Computed values

Within PBEsol, LiNbO3-type MgTiO3 in R3c, No. 161 ((0001) biaxial strain, ε = -1%) is found to have a hole effective mass (harmonic mean over directions) of 1.766 m_0, an E_strained − E_unstrained of 2.415 meV/atom and an average in-plane stress (tensile positive) of -3.849 GPa. Within LDA, 8H-SiC in P63mc, No. 186 is found to have a hole effective mass (harmonic mean over directions) of 0.655 m_0. In the lab, SiC (6H, P63mc) shows a hole mass of 1 m_e (p-type, Hall measurements). Within PBEsol, MnWO4 in P2/c is found to have a hole effective mass (harmonic mean over directions) of 0.855 m_0 and a highest spin moment of any atom of 4.309 μB. Experimentally, it has an ordered moment of 4.5 μB (wolframite, monoclinic P2/c, for Mn, 9 K, neutron diffraction). Within r2SCAN, double perovskite LiLa2TaO6 (6 GPa) (remark: doubtful) is found to have a hole effective mass (harmonic mean over directions) of 1.440 m_0. KMg4PAs2 in P4/mmm, No. 123 was studied in TASK, where its hole effective mass (harmonic mean over directions) equals 0.701 m_0. Within r2SCAN, BaGe3Te4 in Pm, No. 6 ((100) biaxial strain, ε = +1.5%) is found to have a hole effective mass (harmonic mean over directions) of 0.424 m_0, an E_strained − E_unstrained of 1.809 meV/atom and an average in-plane stress (tensile positive) of 0.637 GPa. C2H6N10O2 in P-1 (+2% biaxial strain in the (001) plane) was studied in r2SCAN+D3(BJ) (remark: doubtful), where its hole effective mass (harmonic mean over directions) equals 6.711 m_0. Within r2SCAN, Mg3Cd2Zn3O8 in Cm, No. 8 (3 GPa) is found to have a hole effective mass (harmonic mean over directions) of 1.097 m_0. Within r2SCAN, In3Al3P2As4 in P3m1, No. 156 is found to have a hole effective mass (harmonic mean over directions) of 0.215 m_0. Within LDA, Ge3Si3N8 in R3, No. 146 (-1.5% [0001] uniaxial strain) is found to have a hole effective mass (harmonic mean over directions) of 1.300 m_0. SrAl2SnO6 in R32 was studied in PBEsol (remark: doubtful), where its hole effective mass (harmonic mean over directions) equals 2.167 m_0. Within r2SCAN, RbInI4O12 in C2 (+0.5% biaxial strain in the (001) plane) (remark: doubtful) is found to have a hole effective mass (harmonic mean over directions) of 3.007 m_0. Within SCAN+rVV10, K2Ca2SbBi in P4mm, No. 99 is found to have a hole effective mass (harmonic mean over directions) of 2.211 m_0. Cd2HgSe2Te in Cm, No. 8 was studied in r2SCAN, where its hole effective mass (harmonic mean over directions) equals 0.114 m_0. Within TASK, Li2BaSiO4 in I-42m, No. 121 (biaxially strained by +2% in the (100) plane, cell otherwise fixed) (remark: doubtful) is found to have a hole effective mass (harmonic mean over directions) of 1.370 m_0. tetragonal LaNbO4 was studied in PBEsol (remark: doubtful), where its hole effective mass (harmonic mean over directions) equals 2.188 m_0.